Calculated properties

When zirconium molybdenum oxide (ZrMoO5) (Pm) (biaxially strained by +0.5% in the (010) plane) is calculated with PBE, the hole effective mass (harmonic mean over directions) is 2.002 m₀, the E(ε) − E(0) is 0.450 meV atom⁻¹ and the average in-plane stress (σ_xx + σ_yy)/2 (tensile > 0) is 1.372 GPa.

When a sheet of NbW2S6 (-2% biaxial strain in its plane) is calculated with r²SCAN+rVV10, the average DOS within approximately ±0.2 eV of the Fermi level is 0.428 states/eV per atom.

We ran PBE on DyFe5Al7 intermetallic (Imm2) and found that its average volume per atom is 14.4 Å3/atom.

When CoTi (Pm-3m) is calculated with PBE, the C44 is 68.07 GPa, the maximum local spin moment is 0.980 μ_B, the Poisson's ratio (Voigt–Reuss–Hill average) is 0.318, the polycrystalline P-wave velocity is 6.204 km/s, the transverse elastic wave velocity in the polycrystal is 3.206 km/s and the θ_D^el is 450.9 K. Measurements on CoTi (Pm-3m) find a C44 of 68 GPa (rectangular parallelepiped resonance) and a Debye temperature of 400 K (from elastic constants, quoted from Siethoff).

When WMoSeSTe2 (P3m1) (uniaxial [11-20] strain of +0.8%) is calculated with rev-vdW-DF2, the mean ε_trans is -0.169 %.

We ran r2SCAN on rubidium nickel chloride (RbNiCl3) (P6_3/mmc) (biaxially strained by -2.25% in the (0001) plane) and found that its maximum local spin moment is 1.594 μ_B, its E(ε) − E(0) is 4.133 meV atom⁻¹ and its average in-plane stress (σ_xx + σ_yy)/2 (tensile > 0) is -1.266 GPa. In the lab, unstrained RbNiCl3 (P63/mmc) shows an ordered moment of 1.6 μB (for Ni, extrapolated to 0 K).

We ran PBE on cubic perovskite SrNbO3 (uniaxial [110] strain of -1%) and found that its average volume per atom is 13.4 Å3/atom. As measured, unstrained SrNbO3 (Pnma) has a volume of 13.07 Å³/atom (diffraction).

We ran PBEsol on ZrTi2FeNi2 (P21/m) (+1% biaxial strain in the (001) plane) and found that its average DOS within approximately ±0.4 eV of the Fermi level is 0.781 states/eV per atom, its E(ε) − E(0) is 1.867 meV atom⁻¹ and its average in-plane stress (σ_xx + σ_yy)/2 (tensile > 0) is 2.169 GPa.